Calculated properties

crystal & space group & system & functional & remark & result & experiment \\
\hline
(100) t-zirconium(IV) oxide surface & - & 5.4 Å slab & LAK & doubtful: it includes the strain energy of another functional's geometry & surface energy per unit area 1.83 J m⁻² & ZrO2 (tetragonal, P42/nmc): mean surface energy = 0.9 J/m² (nanostructure, surface enthalpy, nanocrystalline samples, area from XRD crystallite size, oxide melt solution calorimetry) \\
Ti3CrCN3 & Cm & (010) surface, 4.5 Å film & r2SCAN & - & magnetic moment 0.24 Bohr magnetons per atom & - \\
Ni2CuSn & Ama2 & (100) surface, 6.4 Å film & PBE & doubtful: it includes the strain energy of another functional's geometry & surface energy per unit area 1.36 J m⁻² & - \\
(11-20) ordered Cd₀.₅Hg₀.₅S₀.₅Te₀.₅ surface & R3m, rhombohedral & 4.4 Å slab & LDA & doubtful: it includes the strain energy of another functional's geometry & surface energy per unit area 0.26 J m⁻² & - \\
FeCoB & Ima2, orthorhombic & - & r2SCAN & - & density of states N(E) averaged over approximately EF ± 0.4 eV 0.510 states/eV per atom; DOS spin polarization near EF -50.31 %; largest on-site spin moment 2.419 μ_B & - \\
NbMoSe₄ & P-6m2, hexagonal & neutral Se_{Nb}, 24-site supercell, all Δμ = 0 relative to the elemental phases & PBE+D3(BJ) & - & E_form 3.87 eV & - \\
(010) In₂GaAs₂Sb surface & Imm2, orthorhombic & 12.9 Å slab & r2SCAN & - & E_vac − E_CBM 3.92 eV & - \\
(010) gamma-aluminum trihydride surface & - & 7.3 Å slab & revPBE+D3(BJ) & doubtful: the cells may differ in a second way, such as a distortion that only some of them made, so their differences needn't come from the stated change & ionisation energy 6.96 eV & - \\
Na2Zn & I4/mcm & (101) surface, 6.7 Å film & PBE & - & E_vac − EF 2.81 eV & - \\
ordered In₀.₅Ga₀.₅AlO₃ & Cm, monoclinic & - & PBEsol & - & average distance between Ga and its 4 nearest neighbours 1.979 Å; average distance between In and its 4 nearest neighbours 1.996 Å & - \\
tetragonal BiOCl & P4/nmm & sheet, 2 layers & MACE-MPA-0+D3(BJ) (machine-learned potential) & - & cleavage energy Ecl 0.37 J m⁻² & - \\
(11-20) ordered Hf₀.₅Ti₀.₅C surface & R-3m, rhombohedral & 6.3 Å slab & LDA & - & ⟨dNN⟩ 2.039 Å; film thickness (nucleus to nucleus) 4.621 Å; shortest interatomic distance d_min 1.999 Å & - \\
tungsten(IV) oxide & - & P_{O} in a sheet, with 4.17% phosphorus & r2SCAN & doubtful: the moment doesn't fit the electron count, so bands are partly filled on this k-mesh & total spin moment per cell 0.555 μ_B; largest on-site spin moment 0.027 μ_B & - \\
rock-salt LaAs & Fm-3m & (110) surface, 6.6 Å film & PBE & - & density of states N(E) averaged over approximately EF ± 0.2 eV 0.550 states/eV per atom & - \\
Al₅GaP₂As₃Sb & Cm, monoclinic & - & r2SCAN & - & electron band mass 0.33 m0 & - \\
rutile ZnF2 & P42/mnm & - & r2SCAN & - & volume per atom 11.6 Å³/atom & volume = 11.56 Å³/atom (293 K, diffraction) \\
(100) IrCuAl₄ surface & I422, tetragonal & 12.1 Å slab & vdW-DF-cx & - & density of states N(E) averaged over approximately EF ± 0.2 eV 0.404 states/eV per atom & - \\
(110) zinc-blende aluminium arsenide surface & - & 6.1 Å slab & PW91 & - & surface energy per unit area 0.77 J m⁻² & - \\
WSSe & P-3m1, trigonal & free-standing 2D crystal, 2-layer & LDA & - & hole effective mass mh* harmonically averaged over directions 0.824 m0 & - \\
Ga2SeS & Pmn21 & - & PBEsol & - & cell parameter a 3.761 Å; lattice constant b 9.883 Å; c-axis lattice parameter 4.548 Å; volumetric mass density 4.921 g/cc; ⟨dNN⟩ 2.410 Å; shortest interatomic distance d_min 2.347 Å & - \\
(11-20) gamma-molybdenum monocarbide surface & P-6m2, hexagonal & 5.8 Å slab & PBE & - & E_vac − EF 4.23 eV & MoC (phase not stated): work function = 3.8 eV \\
Re3MoO12 & Cmmm & H substituting for O (site 5 of 7), 4.17% H & LDA & doubtful & density of states N(E) averaged over approximately EF ± 0.4 eV 0.224 states/eV per atom & - \\
(110) β-gallium mononitride surface & - & 8.0 Å slab & PBEsol & - & calculated VBM–CBM gap 1.53 eV & bulk GaN (zincblende, F-43m): band gap = 3.28 eV (0 K) \\
Sc₆B₂TlSn & Fm-3m, cubic & - & r2SCAN & - & density of states N(E) averaged over approximately EF ± 0.4 eV 0.424 states/eV per atom; excess enthalpy over a mechanical mixture of Pm-3m Sc₃BSn and Pm-3m Sc₃BTl -6.757 meV atom⁻¹ & - \\
(110) cubic VFeSb surface & - & 8.2 Å slab & PBE & doubtful & magnetic moment 0.00 Bohr magnetons per atom & - \\
Cd2SSe & P3m1 & (11-20) surface, 8.6 Å film & PBE+D3(BJ) & doubtful: it includes the strain energy of another functional's geometry & surface energy per unit area 0.43 J m⁻² & - \\
ordered Cs₀.₅Rb₀.₅O & Imm2, orthorhombic & - & HSE06@PBE & - & calculated minimum direct band gap 3.535 eV & - \\
ordered Sc₀.₅Ga₀.₁₂₅Al₀.₃₇₅N & Pm, monoclinic & - & PBEsol & - & cell parameter a 6.066 Å; lattice constant b 3.052 Å; c-axis lattice parameter 9.144 Å & - \\
CdI2-type vanadium(IV) telluride & - & free-standing 2D crystal, 3-layer & LDA & - & magnetic moment 0.04 Bohr magnetons per atom & - \\
Ta & Im-3m & - & PBEsol & - & density of states N(E) averaged over approximately EF ± 0.2 eV 1.356 states/eV per atom; mean Fermi speed 5.880 10⁵ m/s & - \\
ScAl₃O₆ & Cm, monoclinic & - & PBEsol & - & E_form -3.15 eV/atom & - \\
Sc3RuC4 & Immm & - & LDA & doubtful: it includes the strain energy of another functional's geometry & E_form -0.61 eV/atom & - \\